With r²SCAN, we obtain for Ag3Al2Co2 [C2/m] ((001) plane strained biaxially by -0.8%) a volume of 14.2 Å3/atom.
With PET-OMAD-S+D3(BJ) (machine-learned potential), we obtain for C10H10Cl2HgN6O2 [P-1] (under an applied pressure of 3 GPa) a volume of 9.2 Å3/atom. Experiment gives C10H10Cl2HgN6O2 (P-1) at ambient pressure a volume of 11.54 Å³/atom (298 K, diffraction).
Calculations on MoCoPt2 [Pmm2] (spins parallel) with AM05 yield a volume of 13.9 Å3/atom.
Calculations on NbW3Mo [Fmm2] (at 2 GPa) with r²SCAN yield a volume of 16.1 Å3/atom.
Calculations on Ba3O6Se [R-3] with SevenNet-l3i5 (machine-learned potential) yield a volume of 16.6 Å3/atom.
With HSE06, we obtain for HfO2 [Pbcn] (-1.5% uniaxial strain along [001]) a volume of 12.0 Å3/atom. Experiment gives unstrained HfO2 (P21/c) a volume of 11.53 Å³/atom (diffraction).
With r²SCAN+rVV10, we obtain for CoMnV6 [Cmmm] ((010) plane strained biaxially by +1.5%) a volume of 12.4 Å3/atom.
With HSE06, we obtain for Ge4HfPt4Zr2 [Immm] (under an applied pressure of 2 GPa) a volume of 16.9 Å3/atom.
With PET-MAD-S 1.6+D3(BJ) (machine-learned potential), we obtain for C2H6N4Se2 [P2_1/c] (under an applied pressure of 4.5 GPa) (remark: doubtful: it relaxed to a cell whose proportions differ from the given one's by over 8%) a volume of 9.4 Å3/atom.
Calculations on Sn3Zr2SSe9 [P3m1] (-1.5% uniaxial strain along [11-20]) with r²SCAN+D3(BJ) yield a volume of 25.4 Å3/atom.
Calculations on AsPSc2 [R-3m] with MACE-MPA-0 (machine-learned potential) yield a volume of 19.7 Å3/atom.
Calculations on In3Se2S [P3m1] with rev-vdW-DF2 yield a volume of 28.7 Å3/atom.
Calculations on Br2I2OW [P1] with r²SCAN+rVV10 yield a volume of 29.0 Å3/atom.
Calculations on Al2Ga5P3Sb4 [R3m] ((0001) plane strained biaxially by +2%) with vdW-DF2 yield a volume of 28.9 Å3/atom.
With GFN1-xTB (tight binding), we obtain for MoNb2S8Ta [Pmm2] (under an applied pressure of 0.5 GPa) (remark: doubtful: this method may have relaxed the cell to another structure than the given one) a volume of 16.6 Å3/atom.
Calculations on Hg2MgTe4Zn [P-4m2] with PBEsol yield a volume of 32.4 Å3/atom.
Calculations on MgPd2Y3 [P4/mmm] with r²SCAN yield a volume of 23.4 Å3/atom.
Calculations on Fe3Mn3NiPd [Cmcm] (under an applied pressure of 1.5 GPa) with SevenNet-0 (machine-learned potential) yield a volume of 12.5 Å3/atom.
With PET-OMAD-S (machine-learned potential), we obtain for Ca2O4Ti [P4_122] (uniaxial strain ε = +0.5% along [001]) a volume of 13.3 Å3/atom.
With PET-OMat-S (machine-learned potential), we obtain for Mo6NbTa5 [Immm] a volume of 16.9 Å3/atom.
Calculations on fluorite-type SiO2 [Fm-3m] with vdW-DF2 yield a volume of 8.4 Å3/atom. In the lab, SiO2 (P3121) shows a volume of 12.58 Å³/atom (diffraction).
With EAM (force field), we obtain for Au2Cu3 [R-3m] a volume of 14.2 Å3/atom.
With rev-vdW-DF2, we obtain for AlInSb2 [R3m] ((0001) plane strained biaxially by +2%) a volume of 34.2 Å3/atom.
With optB86b-vdW, we obtain for MoS8W3 [Imm2] a volume of 18.0 Å3/atom.